Calculated properties

As measured, SiO2 (C2/c) has a formation enthalpy of -907.7 kJ/mol (298.15 K, lead borate solution calorimetry against quartz). When coesite (SiO2) [C2/c, No. 15] is calculated with DFT-PBEsol, the ΔHf is -2.8 eV per atom. When Ba2BiI [R-3m] is calculated with r²SCAN+D4+SOC (remark: doubtful: it includes the strain energy of another functional's geometry), the ΔHf is -1.7 eV per atom. We ran rev-vdW-DF2 on Hf3Zr2S5Se5 [Cm, No. 8] and found that its ΔHf is -1.5 eV per atom. When PbCd3S4 [Cm, No. 8] is calculated with DFT-PBEsol, the ΔHf is -0.5 eV per atom. We ran DFT (r2SCAN) on NaHg2GaO4 [I-42m, No. 121] and found that its ΔHf is -1.1 eV per atom. In experiments on Nb3Pb (Pm-3n), the formation enthalpy is -41.6 kJ/mol, or -0.1078 eV/atom (high-temperature direct synthesis calorimetry). We ran PET-OMat-S (machine-learned potential) on A15 Nb3Pb [Pm-3n] and found that its ΔHf is 0.1 eV per atom. When IrAlO4 [P21/c, No. 14] is calculated with DFT (r2SCAN), the ΔHf is -1.9 eV per atom. We ran DFT-PBEsol on BaSnGe [P2/c, No. 13] and found that its ΔHf is -0.6 eV per atom.